Formula, Symmetry, System, Functional, Remark, Result, experimental value
uranium arsenide (UAs₂), "P4/nmm, #129", -, r2SCAN, -, lattice constant a 3.982 Å; c-axis lattice parameter 8.254 Å, "a = 3.962, c = 8.132 Å (Cu2Sb type)"
eulytite (Bi₄Si₃O₁₂), -, -, rVV10, -, shear modulus of a randomly oriented polycrystal 51.6 GPa; polycrystalline Young's modulus E 124 GPa; isotropic Poisson's ratio 0.201; single-crystal elastic constant C11 146 GPa; single-crystal elastic constant C12 30.8 GPa; single-crystal elastic constant C13 30.8 GPa, -
europium fluoride (EuF₂), "Fm3̄m, #225", -, AM05, without LO-TO splitting, ω_max(Γ) 272 cm-1, -
Ta₄AlC₃ MAX phase, -, -, BLYP, without LO-TO splitting, ω_max(Γ) 668 cm-1, "highest zone-centre phonon = 685 cm⁻¹ (α, highest Raman-active mode, E1g, Raman spectroscopy)"
C11b Hf₂Cu, -, -, PBE+D3, -, V/N 18.2 Å³/atom, volume = 18.64 Å³/atom (diffraction)
chalcopyrite CuInS₂, "I4̄2d, #122", on the r2SCAN structure, PBE0, -, calculated smallest direct gap 1.82 eV, "band gap = 1.55 eV (chalcopyrite, direct)"
B1 RbF, -, on the r2SCAN structure, "r2SCAN with independent particles and HSE06's gap, at 589 nm", -, refr. index 1.44; birefringence 0.000, refractive index = 1.346 (at 10000 nm)
Cs2ZnGe3S8, P21/c, -, BLYP, -, calculated smallest direct gap 2.03 eV, -
calcite-type FeBO3, R-3c, -, vdW-DF-cx, -, spin contribution to the Fe magnetic moment 3.67 μ_B, "ordered moment = 4.7 μB (for Fe, 77 K)"
SnGeS3, P21/c, -, optB88-vdW, -, formation energy per atom -0.45 eV per atom, -
rhombohedral Bi₂Se₃, -, -, PBE+D3, -, bulk modulus 37 GPa, "bulk modulus = 53 GPa (rhombohedral tetradymite, 300 K, high-pressure powder XRD)"
LiCaAlF6, P-31c, -, HSEsol, -, shear modulus of a randomly oriented polycrystal 39.5 GPa; polycrystalline Young's modulus E 101 GPa; isotropic Poisson's ratio 0.274; single-crystal elastic constant C11 124 GPa; single-crystal elastic constant C12 45.0 GPa; single-crystal elastic constant C13 54.4 GPa, Young's modulus = 110 GPa (single crystal)
beta-LiGaO₂, -, -, HSE06, -, single-crystal elastic constant C33 162 GPa; single-crystal elastic constant C44 54.4 GPa; single-crystal elastic constant C66 55.6 GPa, -
wolframite InNbO₄, -, -, r2SCAN0, -, formation energy per atom -2.55 eV per atom, -
CaB4O7, P21/c, -, BEEF-vdW, -, V/N 10.3 Å³/atom, -
aluminum arsenide (AlAs), -, -, LDA, -, calculated energy band gap 1.32 eV, band gap = 2.2 eV (298 K)